Within r2SCAN+rVV10, monoclinic FeCuAsI (space group P2₁/m) is found to have an atomic volume of 20.2 Å3/atom.

trigonal CaCuZnMnSe₄ (space group P3m1) was studied in r²SCAN (remark: the magnetic order is undecided), where its magnetization M equals 0.00 μ_B/atom.

rhombohedral La₂NiCoO₆ (space group R3̄) was studied in r²SCAN, where its maximum local moment m_max equals 1.44 Bohr magnetons, its saturation magnetic polarisation J_s equals 0.31 T and its energetic preference for ferromagnetism over the lowest-lying alternative ordering equals 45 meV per magnetic atom.

The (112) face of tetragonal TiVCrC (space group P4/nmm) was studied in r²SCAN, where its surface energy per unit area equals 2.63 J m⁻².

monoclinic Mn₂O(PO₄) (space group C2/c) was studied in r2SCAN+U, where its shear modulus μ equals 64 GPa and its elastic modulus equals 166 GPa.

Within r²SCAN, monoclinic NaSrCd₂GeBi (space group P2₁/m) is found to have a shear modulus μ of 19 GPa and an elastic modulus of 48 GPa.

Within AFQMC on cohesion (against r2SCAN+rVV10), rhombohedral CsBiTe₂ (space group R3̄m) is found to have an AFQMC correction to E_coh of -0.12 eV atom⁻¹.

When Mo2B (I4/mcm) is measured, the bulk modulus is 310 GPa (powder, XRD in a diamond anvil cell to 40 GPa). tetragonal Mo₂B was studied in r²SCAN, where its incompressibility equals 305 GPa.